Computed values

compound; space group; case; theory; remark; result; experiment
InClBr2; C2; -; PBEsol+D3(BJ); -; "theoretical widest gap in the density of states around EF 2.614 eV; theoretical energy separation between the highest filled and lowest empty states 2.614 eV"; -
In4Al3P5Sb2; Cm, No. 8; Te_Sb defect (next to 3 Al and 1 In), 1 of 4 replaced; r2SCAN+D4; -; "theoretical widest gap in the density of states around EF 0.910 eV; theoretical energy separation between the highest filled and lowest empty states 0.000 eV"; -
BaGe7P12; R-3, No. 148; Al_Ge defect (6-fold site), 1 of 14 replaced; optB88-vdW; -; "theoretical widest gap in the density of states around EF 1.166 eV; theoretical energy separation between the highest filled and lowest empty states 0.000 eV"; undoped BaGe7P12 (R-3): band gap 1.6 eV (powder, diffuse reflectance)
ordered In0.375Ga0.625Te0.5Se0.5; Pm, No. 6; As_Se defect (site 4 of 4), 1 of 8 replaced; HSE06+D3(BJ); -; "theoretical widest gap in the density of states around EF 0.704 eV; theoretical energy separation between the highest filled and lowest empty states 0.000 eV"; -
Cs2AcYS4; P2/m; As substituting for S (next to 2 Ac and 1 Y), 1 in 16; DSH; doubtful; theoretical widest gap in the density of states around EF 1.916 eV; -
KCrS2O8; P-3, No. 147; F_O defect (4-fold site), 1 of 24 replaced; r2SCAN+rVV10; -; "theoretical widest gap in the density of states around EF 2.253 eV; theoretical energy separation between the highest filled and lowest empty states 0.061 eV"; -
ordered Ga0.5Al0.5P0.75As0.25; C2, No. 5; neutral V_Ga defect, 32-atom simulation cell; r2SCAN meta-GGA; -; "theoretical widest gap in the density of states around EF 1.470 eV; theoretical energy separation between the highest filled and lowest empty states 0.000 eV"; -
Cu3Ga3Se2Te4; Cc, No. 9; P_Se defect (site 1 of 2), 1 of 4 replaced; HSE06 hybrid DFT; doubtful: the k-mesh, or the interpolation on it, may be too coarse; theoretical widest gap in the density of states around EF 1.144 eV; -